Simulation summary

When tetragonal Au2InSn2Sb [P-4m2] is calculated with GGA-PBEsol, the V/N is 24.8 A^3/atom.
We ran HISS on tetragonal Sc5Co4Ni [P4/mmm] (+0.8% uniaxial strain along [100]) and found that its V/N is 16.9 A^3/atom.
We ran GGA-PBEsol on HfZrN [Cmmm] and found that its formation enthalpy is -1.36 eV atom⁻¹.
We ran r²SCAN on cubic Zr6In2N [Fm-3m] and found that its formation enthalpy is -0.65 eV atom⁻¹.
We ran HSE on rhombohedral Mg2CdZnO4 [R-3m] and found that its calculated energy gap is 3.42 eV.
When tetragonal Ta2Co [I4/mcm] (+2% biaxial strain in the (110) plane, other dimensions held) is calculated with r²SCAN (remark: without LO-TO splitting), the highest phonon wavenumber at q = 0 (without LO–TO splitting) is 298 1/cm.
We ran r²SCAN on tetragonal VCu3 [I4/mmm] and found that its theoretical density is 8.429 g/cm^3, its nearest-neighbor distance averaged over all atoms is 2.491 Å and its Cu–neighbour distance averaged over the 12 closest atoms is 2.618 Å.
When NaInTe2 [P-3m1] is calculated with r²SCAN, the calculated Eg (direct) is 1.129 eV.
When tetragonal Al4NP2Sb [P-4m2] is calculated with r²SCAN, the theoretical density is 3.321 g/cm^3, the nearest-neighbor distance averaged over all atoms is 2.269 Å, the unit-cell parameter a is 3.823 Å, the unit-cell parameter c is 10.46 Å and the average Al-site bond length (4 nearest neighbors) is 2.334 Å.
We ran HSEsol+SOC on monoclinic ordered Ba0.5Ca0.5N6 [Pm] and found that its calculated energy gap is 5.02 eV.
When orthorhombic Ba2CdO3 [Immm] is calculated with r²SCAN, the conduction-band effective mass is 0.38 m₀.
When orthorhombic ordered Ge0.3Si0.7 [Imm2] (+1% uniaxial strain along [010]) is calculated with r²SCAN, the V/N is 21.0 A^3/atom.
When trigonal Ga4Al4TeSe7 [P3m1] (-2% uniaxial strain along [11-20]) is calculated with r2SCAN+D3(BJ), the calculated Eg (direct) is 1.377 eV.
We ran HSE on rhombohedral Mo2N [R-3m] (at 4 GPa) and found that its V/N is 11.6 A^3/atom. When Mo2N (I41/amd) at ambient pressure is measured, the volume is 11.76 Å³/atom (diffraction).
When monoclinic Rb2Zn2OSe2 [C2/m] (+1% uniaxial strain along [100]) is calculated with DD-r2SCANH, the calculated Eg (direct) is 3.870 eV.
When wurtzite AlAs [P63mc] is calculated with RS-DDH, the calculated energy gap is 2.32 eV. Measurements on AlAs (phase not stated) find a band gap of 2.24 eV (4 K).
When tetragonal KCuC2 [P42/mmc] is calculated with r²SCAN (remark: without LO-TO splitting), the highest phonon wavenumber at q = 0 (without LO–TO splitting) is 2004 1/cm. Experimentally, it has a highest zone-centre phonon of 1959 cm⁻¹ (powder, Raman).
When monoclinic Ag2ZnGeSe2Te2 [C2] is calculated with r²SCAN, the average Zn-site bond length (4 nearest neighbors) is 2.589 Å.
When orthorhombic Hf2N2S [Immm] (-2.4% uniaxial strain along [010]) is calculated with HSE, the calculated Eg (direct) is 3.257 eV.
When orthorhombic Zn3STe2 [Imm2] is calculated with Hartree-Fock, the calculated energy gap is 8.08 eV.
We ran Stillinger-Weber (force field) on trigonal Zn6S3SeTe2 [P3m1] (remark: without LO-TO splitting) and found that its highest phonon wavenumber at q = 0 (without LO–TO splitting) is 442 1/cm.
We ran HSE on hexagonal HfWCS [P-6m2] and found that its D(E) averaged from about 0.2 eV below to about 0.2 eV above EF is 0.359 states/eV per atom.
We ran PET-OMAD-S (machine-learned potential) on GaAl7As8 [P3m1] and found that its directionally averaged lattice thermal conductivity κL at 300 K is 33.79 W/(m K), its κL perpendicular to c at 300 K is 38.17 W/(m K), its c-axis κ_lat at 300 K is 25.01 W/(m K) and its direction-averaged lattice contribution to the thermal conductivity at 300 K with every element isotopically pure is 33.92 W/(m K).
When LaSc2Al3N6 [P3m1] (on the lattice of YSc2Al3N6) is calculated with r²SCAN, the calculated energy gap is 0.00 eV.